r²SCAN run on FeNi₂B₃ [Cmcm, #63] finished: volume = 7.9 Å³/atom
r²SCAN run on Cr₂O₃F [Pmn2₁, #31] finished: volume = 9.9 Å³/atom
HSE06 run on LiSiP₃ [P4̄2₁m, #113] finished: volume = 18.9 Å³/atom
HSE06+D3 run on Ag₂Sn₂Te₃ [R3̄m, #166] finished: volume = 27.2 Å³/atom
PBEsol run on dicalcium uranate [P2₁/c, #14] finished: volume = 14.3 Å³/atom
r2SCAN+U+rVV10 run on Rb₂MnZr₃O₂F₁₂ [Imm2, #44] finished: volume = 14.8 Å³/atom
r²SCAN run on Ti₂SnO₅ [Cmcm, #63] finished: volume = 12.0 Å³/atom
r2SCAN+rVV10 run on ZnHfO3 [R-3c] finished: volume = 11.7 Å³/atom
r2SCANh run on GeWO₄ [Cmmm, #65] finished: volume = 10.1 Å³/atom
r²SCAN run on Cd4SnAs2Se3 [I-4m2] finished: volume = 28.6 Å³/atom
HSE06 run on Mg₃Ga₃N₅ [P2/m, #10] finished: volume = 11.8 Å³/atom
r²SCAN run on Ba₃Ru₄O₁₂ [Im3̄m, #229] finished: volume = 13.1 Å³/atom
r²SCAN run on half-Heusler ZrCoAs finished: volume = 16.3 Å³/atom
r²SCAN run on barium hafnium sulfide [P6₃/mmc, #194] finished: volume = 25.3 Å³/atom
r²SCAN run on ReOs₂Al₃Ge₂ [P4mm, #99] finished: volume = 13.9 Å³/atom
optB88-vdW run on rhodium ditelluride [Pa3̄, #205] finished: volume = 23.4 Å³/atom; vs experiment: volume 22.27 Å³/atom (diffraction)
r²SCAN run on Y₄Pt₄O₁₃ [Imm2, #44] finished: volume = 12.4 Å³/atom
r²SCAN run on MgAl₃ [Pm3̄m, #221] finished: volume = 17.3 Å³/atom
HSE06 run on KBaPbTaO₆ [F4̄3m, #216] finished: volume = 14.1 Å³/atom
r²SCAN run on KNbMo₂Si₆N₁₂ [R32, #155] finished: volume = 12.0 Å³/atom
r²SCAN run on La₈BiP₆S [Fm3̄m, #225] finished: volume = 28.6 Å³/atom
r2SCAN+rVV10 run on Ba₁₁InSb₂As₇ [Iba2, #45] finished: volume = 35.2 Å³/atom
r²SCAN run on Re3Ru2OsB9 [P63mc] finished: volume = 9.5 Å³/atom
r2SCAN+U run on Y₃Ga₃Cr₂O₁₂ [Ia3̄d, #230] finished: volume = 11.6 Å³/atom
PBEsol run on Zr3Nb2MoO [Fd-3m] finished: volume = 17.0 Å³/atom
r²SCAN run on CaAl2O4 [P21/c] finished: volume = 12.5 Å³/atom; vs experiment: volume 12.76 Å³/atom (diffraction)
r2SCAN+U run on La₅V₂O₁₂ [C2, #5] finished: volume = 15.1 Å³/atom
r²SCAN run on KTe₂O₆ [R3̄m, #166] finished: volume = 15.3 Å³/atom; vs experiment: KTe2O6 (C2/m): volume 14.34 Å³/atom (diffraction)
r²SCAN run on boron monoxide [Pnnm, #58] finished: volume = 10.9 Å³/atom
r²SCAN run on Zn3V2O8 [Cmce] finished: volume = 11.1 Å³/atom
r²SCAN run on Ca₂LuInSe₄ [Cmmm, #65] finished: volume = 26.9 Å³/atom
r²SCAN run on Cs₂CuVTe₃S [P1̄, #2] finished: volume = 36.5 Å³/atom